Calculated properties

Task: estimate the DFT-LDA result for anatase-type ZrO$_{2}$.
Answer: mean atomic volume 13.9 Å^3/atom
In experiments on ZrO2 (P21/c), the volume is 11.88 Å³/atom (diffraction).

Task: estimate the r²SCAN+rVV10 result for GaAlSeS in P3m1 (-2% biaxial strain in the (0001) plane).
Answer: strain energy 8.230 meV/atom and half-trace of the in-plane stress tensor (compression negative) -2.893 GPa

Task: estimate the r²SCAN+SOC result for rhombohedral Bi$_{2}$In$_{2}$STe$_{5}$ in No. 160 (remark: doubtful: it includes the strain energy of another functional's geometry).
Answer: heat of formation -0.28 eV/atom

Task: estimate the r²SCAN+SOC result for monoclinic NbRu$_{2}$Pt in No. 12.
Answer: calculated E$_{g}$ 0.00 eV

Task: estimate the DFT-LDA result for tetragonal ordered Mg$_{0.5}$Zn$_{0.5}$Se in No. 115 (+1.5% (001) biaxial strain).
Answer: strain energy 1.914 meV/atom and half-trace of the in-plane stress tensor (compression negative) 0.898 GPa

Q: What does r2SCAN meta-GGA give for tetragonal Ag$_{2}$InGaSe$_{4}$ in No. 121 (remark: without LO-TO splitting)?
A: The highest phonon wavenumber at q = 0 (without LO–TO splitting) is 249 cm^-1.

Q: What does SevenNet-0 (machine-learned potential) give for ZrNb2Si2C5 in P3m1 (remark: doubtful: the cell is unstable against strain in DFT)?
A: The VRH shear modulus G is 49.77 GPa, the aggregate Young's modulus Y (VRH) is 137.9 GPa, the C$_{11}$ is 279.4 GPa, the C$_{12}$ is 137.3 GPa, the C$_{13}$ is 157.6 GPa and the C$_{33}$ is 357.2 GPa.

Q: What does DFT (PBEsol) give for rhombohedral GaGeSb in No. 166?
A: The C$_{33}$ is 116.2 GPa, the C$_{44}$ is 26.75 GPa, the Hill-averaged Poisson ratio is 0.267, the calculated Vickers hardness (empirical relation) is 4.548 GPa, the longitudinal wave velocity of the polycrystalline aggregate is 4.160 km/s and the polycrystalline shear wave velocity is 2.345 km/s.